Simulation summary

* Ga8ON7 [P3m1]: r²SCAN calculated band gap 0.0 eV
* rhombohedral GeSe (germanium selenide) [R-3m]: HSE calculated band gap 0.2 eV; vs measured: GeSe (Pnma): band gap = 1.0 eV (single crystal, optical absorption)
* CoS [R3m]: HSE calculated band gap 0.0 eV
* monoclinic HfO2 [P21/c]: PBE0 calculated band gap 6.5 eV; vs measured: band gap = 5.7 eV (monoclinic)
* hexagonal TlTaW<sub>2</sub>Se<sub>6</sub> [P-62m]: HSE calculated band gap 1.2 eV
* triclinic Zn<sub>3</sub>ZrSb<sub>8</sub>O<sub>17</sub> [P1]: HSE calculated band gap 2.8 eV
* monoclinic ZnSnSbP [Cc]: r2SCAN+rVV10 calculated band gap 0.6 eV
* tetragonal Ca<sub>2</sub>PtH<sub>2</sub> [I4/mmm]: HSE calculated band gap 0.0 eV
* orthorhombic Ac<sub>2</sub>Sb<sub>3</sub>S<sub>2</sub> [Cmcm]: r²SCAN calculated band gap 0.0 eV
* hexagonal GaGeAsS [P-6m2]: DD-r2SCANH with spin-orbit coupling calculated band gap 1.3 eV
* monoclinic TlPbTiTaS<sub>6</sub> [P2<sub>1</sub>/m]: HSE calculated band gap 1.0 eV
* half-Heusler LaPtBi [F-43m]: r²SCAN calculated band gap 0.0 eV
* orthorhombic BaSnSeS<sub>2</sub> [Pnma]: HSE06+D3 calculated band gap 1.1 eV
* orthorhombic Pb<sub>3</sub>MoO<sub>6</sub> [Cmc2<sub>1</sub>]: HSE calculated band gap 3.8 eV
* hexagonal KCu<sub>2</sub>Au<sub>3</sub> [P6/mmm]: r²SCAN calculated band gap 0.0 eV
* orthorhombic NaLuMg<sub>6</sub>S<sub>8</sub> [Immm]: HSE calculated band gap 3.5 eV